{"compound": "defect chalcopyrite ZnAl2Te4", "method": "r2SCAN meta-GGA", "density [g/cm3]": 4.81, "ΔE vs. competing phases [meV atom⁻¹]": -15, "cohesive energy E_c [eV per atom]": 3.11, "experimental value": "density 4.95 g/cm³ (defect chalcopyrite (uncertain))"}
{"compound": "monoclinic CsPbBiF6", "space_group": "No. 11", "method": "r2SCAN meta-GGA", "ΔH_f [eV per atom]": -2.68}
{"compound": "cubic CsSrCl3", "method": "r²SCAN+rVV10", "volume per atom [A^3/atom]": 35.6}
{"compound": "anion-initiated Al4AsSb3 on InSb under −1% strain", "method": "VASP (PBE)", "remark": "positive if it keeps its carrier in the second material", "valence-band discontinuity ΔE_V [eV]": 0.231, "ΔE_c [eV]": 0.320}
{"compound": "hexagonal CaMg2Al6O12", "space_group": "No. 174", "method": "r2SCAN meta-GGA", "density [g/cm3]": 3.96, "ΔE vs. competing phases [meV atom⁻¹]": 64, "cohesive energy E_c [eV per atom]": 6.13}
{"compound": "CaCo2O4", "space_group": "P21/m", "method": "r2SCAN meta-GGA", "density [g/cm3]": 4.94, "ΔE vs. competing phases [meV atom⁻¹]": -38, "cohesive energy E_c [eV per atom]": 5.22}
{"compound": "Ni2RhPt2", "space_group": "I4mm", "method": "r2SCAN meta-GGA", "ΔE vs. competing phases [meV atom⁻¹]": 24, "DOS(E_F) [per eV per atom]": 0.95}
{"compound": "monoclinic MgSb2Te4", "space_group": "No. 12", "method": "r²SCAN+rVV10", "theoretical VBM–CBM gap [eV]": 0.50}
{"compound": "Hf2Pb", "space_group": "I4/mmm", "system": "(110) surface", "method": "r²SCAN+rVV10", "surface energy [J/m^2]": 1.64}
{"compound": "vacancy-ordered double perovskite Tl2ZrCl6", "space_group": "Fm-3m", "method": "HSE06 hybrid DFT", "theoretical VBM–CBM gap [eV]": 4.52}
{"compound": "SrTaAsS", "space_group": "P63mc", "method": "r2SCAN meta-GGA", "density [g/cm3]": 7.42, "ΔE vs. competing phases [meV atom⁻¹]": 415, "cohesive energy E_c [eV per atom]": 5.03}
{"compound": "TiMoGeC", "space_group": "P3m1", "method": "r2SCAN meta-GGA", "density [g/cm3]": 7.12, "ΔE vs. competing phases [meV atom⁻¹]": 196, "cohesive energy E_c [eV per atom]": 5.83, "DOS(E_F) [per eV per atom]": 0.77}
{"compound": "tetragonal Ca3Pd15Sb2", "space_group": "No. 123", "method": "r2SCAN meta-GGA", "magnetic moment [μB/atom]": 0.00}
{"compound": "NbIr3", "space_group": "Pm-3m", "method": "r2SCAN meta-GGA", "ΔH_f [eV per atom]": -0.68}
{"compound": "monoclinic Ni6BC", "space_group": "No. 11", "method": "r2SCAN meta-GGA", "ΔH_f [eV per atom]": -0.07}
{"compound": "tetragonal SrTiO3", "space_group": "No. 140", "method": "r²SCAN+rVV10", "theoretical minimum direct energy gap [eV]": 2.33, "experimental value": "band gap 3.26 eV (perovskite, single crystal, 3 K, optical absorption)"}